Computed values

Calculations on Sc3TiPd4 (I4/mmm) (-2% biaxial strain in the (001) plane) with PET-MAD-S 1.6 (machine-learned potential) yield a volume per atom of 17.1 Å³/atom.
Calculations on RuPd3Ge4 (Pm) with r²SCAN yield a volume per atom of 15.7 Å³/atom.
With WC, we obtain for monoclinic Mo₅Ag₃ (No. 12) a volume per atom of 16.0 Å³/atom.
Calculations on C2H10N2O5 (P21212) with r²SCAN+D3(BJ) yield a volume per atom of 7.9 Å³/atom. Experimentally, it has a volume of 8.27 Å³/atom (diffraction).
With GGA-PBEsol, we obtain for CoTi2S4 (C2/m) (at 2 GPa) a volume per atom of 14.6 Å³/atom.
Calculations on tetragonal Rh₈Co (No. 139) with GGA-PBEsol (remark: doubtful: the run may have ended in a false, metastable or unconverged electronic or spin state) yield a volume per atom of 13.2 Å³/atom.
Calculations on tetragonal Ti₆TlInN₂ (No. 123) with GGA-PBEsol yield a volume per atom of 14.3 Å³/atom.
Calculations on monoclinic Pb₂ZnSnTe₄ (No. 10) with GGA-PBEsol yield a volume per atom of 30.0 Å³/atom.
With PET-OMat-S (machine-learned potential), we obtain for tetragonal Hf₂MnAu₉ (No. 123) a volume per atom of 18.3 Å³/atom.
With r²SCAN, we obtain for tetragonal FeAl₄ (No. 87) a volume per atom of 13.8 Å³/atom.
Calculations on vacancy-ordered double perovskite cesium hexachlorotellurate(IV) with vdW-DF2 yield a volume per atom of 33.9 Å³/atom. In experiments on it, the volume is 31.69 Å³/atom (diffraction).
With SOGGA, we obtain for tetragonal CaPt₂GaSn (No. 129) a volume per atom of 19.8 Å³/atom.
Calculations on CS14 (R-3m) with rVV10 yield a volume per atom of 25.4 Å³/atom. Measurements on it find a volume of 25.30 Å³/atom (diffraction).
With HSE, we obtain for trigonal ScAl₅B₂N₈ (No. 156) a volume per atom of 9.8 Å³/atom.
With vdW-DF-C09, we obtain for hexagonal SrCuSn (No. 194) (remark: doubtful: it relaxed to a cell whose proportions differ from the given one's by over 8%) a volume per atom of 25.5 Å³/atom.
With MEAM (force field), we obtain for rhombohedral Ni₇Co (No. 166) a volume per atom of 11.0 Å³/atom.